First-principles data

GGA-PBEsol predicts that cubic AlPtW6 (Pm-3, #200) has an enthalpy of formation of -0.07 eV atom⁻¹.

GGA-PBE predicts that monoclinic Al3Ga3NP5 (Cm, #8) (uniaxial strain ε = +3% along [010]) has an a-axis length of 13.93 angstrom, a cell length b of 3.900 angstrom, a c of 8.937 angstrom, a ρ of 3.269 g/cm³, an average nearest-neighbor distance ⟨d_NN⟩ of 2.241 angstrom and a minimum distance from Ga to its nearest neighbors of 2.029 angstrom.

LDA gives rhombohedral Si4C3Ge (R3m, #160) a density of states within about 0.2 eV of the Fermi energy of 0.229 states/eV per atom.

BLYP gives rhombohedral YGaIn3N5 (R3m, #160) a calculated min. direct gap of 0.320 eV.

PBE+D3(BJ) predicts that orthorhombic W3TaS8 (Pmm2, #25) has a cell volume per atom of 17.7 Å³ per atom.

vdW-DF-cx predicts that tetragonal Sn3SrBa2O9 (P4/mmm, #123) (remark: doubtful: it includes the strain energy of another functional's geometry) has an enthalpy of formation of -2.48 eV atom⁻¹.

GGA-PBE gives Mn2Co4InAl (R-3m) an enthalpy of formation of -0.14 eV atom⁻¹.

RPBE+D3 gives tetragonal ordered Mg0.5Hg0.5I2 (P-4m2, #115) (+1.5% biaxial strain parallel to (001)) a cell volume per atom of 42.7 Å³ per atom.

rev-vdW-DF2 predicts that Pb4S2SeTe (Pm) has an a-axis length of 4.395 angstrom, a cell length b of 4.355 angstrom, a c of 12.40 angstrom, a ρ of 7.695 g/cm³, an average nearest-neighbor distance ⟨d_NN⟩ of 2.942 angstrom and a β (conventional cell) of 90.57 degrees.

GGA-PBEsol gives cubic Ti2PbSrO6 (Fm-3m, #225) (-1% biaxial strain parallel to (001)) a ρ of 6.837 g/cm³, an average nearest-neighbor distance ⟨d_NN⟩ of 2.103 angstrom, a minimum distance from O to its nearest neighbors of 1.936 angstrom, a distance from O to its farthest first-shell neighbor of 1.970 angstrom and a (001) out-of-plane strain of 0.722 %.

r²SCAN predicts that trigonal AlBaGeH (P3m1, #156) (uniaxial strain ε = -1.5% along [0001]) has a calculated E_gap of 0.96 eV.

AM05 gives trigonal Sn6Cu5Au (P-3m1, #164) (uniaxial strain ε = +0.75% along [0001]) a cell volume per atom of 19.2 Å³ per atom.

GGA-PBE predicts that rhombohedral ordered Sc0.5In0.5N (R-3m, #166) has a bulk elastic modulus of 179 GPa.

GGA-PBEsol gives orthorhombic Sn (Imma, #74) (-1.5% biaxial strain parallel to (001)) (remark: doubtful) an E_strained − E_unstrained of 6.167 meV per atom.

GGA-PBEsol predicts that a sheet of As2Se3 (+2.4% biaxial strain in its plane) has an E_strained − E_unstrained of 5.965 meV per atom and an average in-plane stress (tensile positive) of 0.786 N/m.

LDA predicts that trigonal SnGeSi (P-3m1, #164) has a density of states within about 0.2 eV of the Fermi energy of 0.055 states/eV per atom.

GGA-PBE gives monoclinic VHfS4 (Pc, #7) an enthalpy of formation of -1.03 eV atom⁻¹.

PET-OMAD-S (machine-learned potential) predicts that orthorhombic Zn7SSe6 (Imm2, #44) has a cell volume per atom of 21.9 Å³ per atom.

LDA gives cubic perovskite TiBaO3 an a-axis length of 3.946 angstrom, a ρ of 6.301 g/cm³, an average nearest-neighbor distance ⟨d_NN⟩ of 2.137 angstrom, a minimum distance from O to its nearest neighbors of 1.973 angstrom and a distance from O to its farthest first-shell neighbor of 1.973 angstrom. In the lab, TiBaO3 (Pm-3m) shows a = 4.035 Å (298 K, diffraction) and a density of 6.017 g/cm³ (cubic, above 393 K).

PET-OMat-S (machine-learned potential) gives rhombohedral Cd4CsP3 (R-3m, #166) a frequency of the lowest Γ-point optical mode (negative values denote imaginary frequencies) of 35.83 cm^-1.

GGA-PBE predicts that tetragonal MoReO6 (P4/mmm, #123) has a ρ of 5.758 g/cm³, an average nearest-neighbor distance ⟨d_NN⟩ of 1.880 angstrom, an a-axis length of 5.365 angstrom, a c of 3.789 angstrom and a mean Re-site bond distance (CN = 6) of 1.879 angstrom.

CHGNet 0.3.0 (machine-learned potential) gives monoclinic TiSi3O8 (C2/m, #12) a cell volume per atom of 8.6 Å³ per atom.

PET-MAD-S 1.6 (machine-learned potential) gives Nb2O5 (Pmm2) (+3% biaxial strain in the (001) plane) a cell volume per atom of 12.9 Å³ per atom. Experimentally, unstrained Nb2O5 (C2/c) has a volume of 11.91 Å³/atom (diffraction).

PBE+D3(BJ) gives trigonal PtTiSe4 (P-3m1, #164) an a-axis length of 3.645 angstrom, a c of 21.59 angstrom, a ρ of 7.472 g/cm³ and an average nearest-neighbor distance ⟨d_NN⟩ of 2.537 angstrom.

SevenNet-0 (machine-learned potential) gives hexagonal NbSiC2 (P63mc, #186) (remark: doubtful: it relaxed to a cell whose proportions differ from the given one's by over 8%) a stiffness matrix element C44 of 65.42 GPa.

GGA-PBEsol predicts that monoclinic ordered In0.25Al0.75P (Pm, #6) has a cell volume per atom of 21.6 Å³ per atom.

GGA-PBE gives orthorhombic ordered In0.5Ga0.5 (Aem2, #39) (uniaxial strain ε = -1.2% along [001]) a cell volume per atom of 25.2 Å³ per atom.

r²SCAN predicts that tetragonal TaGaCaSrO6 (I-4, #82) (+2.4% biaxial strain parallel to (001)) (remark: doubtful) has a hole effective mass (harmonic mean over directions) of 1.827 m_0.

GGA-PBE gives trigonal Al2ScInN4 (P3m1, #156) (P = 6 GPa) an a-axis length of 3.293 angstrom, a c of 10.62 angstrom, a ρ of 4.493 g/cm³, an average nearest-neighbor distance ⟨d_NN⟩ of 1.952 angstrom, a minimum distance from In to its nearest neighbors of 2.080 angstrom and a distance from In to its farthest first-shell neighbor of 2.166 angstrom.

PBE+D3 gives cubic Cd3ZnLi4As4 (P-43m, #215) (P = 4 GPa) a calculated E_gap of 0.40 eV.

optB88-vdW predicts that Ag (Fm-3m) has a bulk elastic modulus of 109 GPa. As measured, Ag (Fm-3m) has a bulk modulus of 101.2 GPa (single crystal, from literature single-crystal elastic constants).

PBE+D3(BJ) gives 4H(b)-TaSe2 an enthalpy of formation of -0.81 eV atom⁻¹.